{"formula": "TaTiHfN3", "sg": "P-3m1", "xc": "DFT (LDA)", "V/N [Å³ per atom]": 10.2}
{"formula": "beta-H2CdO2", "case": "+1% biaxial strain in the (0001) plane", "experimental value": "unstrained H2CdO2 (Cm): volume 9.85 Å³/atom (diffraction)", "xc": "DFT (LDA)", "V/N [Å³ per atom]": 9.4}
{"formula": "BaTiPt4", "sg": "F-43m", "xc": "PET-OMat-S (machine-learned potential)", "V/N [Å³ per atom]": 19.4}
{"formula": "VZrC2", "sg": "R-3m", "xc": "SevenNet-l3i5 (machine-learned potential)", "V/N [Å³ per atom]": 11.0}